| formula | space group | system | functional | computed band gap [eV] | observed |
|---|---|---|---|---|---|
| AlSeH | P1 | on the lattice of GaSeH | GW (G₀W₀@HSE06) | 3.22 | - |
| Pt2CoNiCu2Al4 | Cm | - | HSE | 0.00 | - |
| B1 zinc oxide | - | -1.5% uniaxial strain along [111] | HISS | 3.83 | unstrained ZnO (P63mc): band gap = 3.34 eV |
| Sr4Bi2O | I4/mmm | - | r²SCAN+rVV10 | 1.22 | - |
| Zr2Pt2GaSb | I-42d | +2.4% uniaxial strain along [110], other dimensions held | GGA-PBEsol | 0.96 | - |
| PtLi2In | P4/mmm | - | HSE | 0.00 | - |
| NiAu4In | P4/mmm | on the lattice of NiAu4Ag | HSE | 0.00 | - |
| SrNiCl6 | R-3m | - | r²SCANh | 1.03 | - |
| LaRhAl4Si2 | P4/mmm | - | HSE12s | 0.00 | - |
| γ-indium monoselenide | - | - | LDA | 0.20 | band gap = 1.32 eV (rhombohedral, indirect) |
| ZrRuNiZn | F-43m | - | GGA-PBEsol | 0.00 | - |
| SrB2ZrS3O3 | P1 | - | PBE0-1/3 | 4.74 | - |
| thortveitite-type scandium disilicate | - | -3% biaxial strain in the (100) plane | HSE | 6.42 | - |
| TaNbC | P31m | - | HSE | 0.00 | - |
| ordered Mg2RhSn0.5Ge0.5 | P-6m2 | - | HSE12 | 0.00 | - |
| Pb3SnTe4 | R-3m | - | r²SCAN+rVV10 | 0.80 | - |
| molybdenum diphosphide | Fd-3m | - | PBEsol+DMFT | 0.00 | MoP2 (orthorhombic Cmc21): band gap = 0 eV (metallic, no gap) |
| Pb2CdS3 | Immm | +4.5% biaxial strain in the (001) plane | SG4 | 0.36 | - |
| Cs2NaRhF6 | Fm-3m | +3% biaxial strain in the (001) plane | rSCAN | 2.41 | - |
| Lu2InSn3O6 | C2/m | -1% biaxial strain in the (010) plane | HSE | 0.00 | - |
| CdPt5Sb | P4/mmm | - | optB86b-vdW | 0.00 | - |
| ordered Hf0.5Zr0.5RhAs | R3m | - | evGW0@r²SCAN | 1.32 | - |
| scandium iodide | R-3 | -1.5% biaxial strain in the (0001) plane | DD-RSH-CAM | 3.71 | - |
| Hf3ZrTi2N6 | P-6m2 | - | MS-PBEl | 0.00 | - |
| Rb2Na2TiTe4 | C222 | - | LDA | 0.98 | - |
| SrLaNaSSe2 | Cmcm | - | r²SCAN+SOC | 2.12 | - |
| ZrPtGe | F-43m | -3% biaxial strain in the (001) plane | GGA-PBEsol | 1.14 | - |
| ordered BaZn0.5Cd1.5O3 | C2 | - | HISS+SOC | 2.63 | - |
| Zr2N2O | I4/mmm | +0.8% biaxial strain in the (001) plane | LDA | 1.44 | - |
| ScGaCO | R-3m | - | mBJ | 1.16 | - |
| Ti4GaSn | P-6m2 | -4.5% biaxial strain in the (11-20) plane | HSE12s | 0.00 | - |
| SrCa2Cd3O6 | C2/m | - | M05 | 3.84 | - |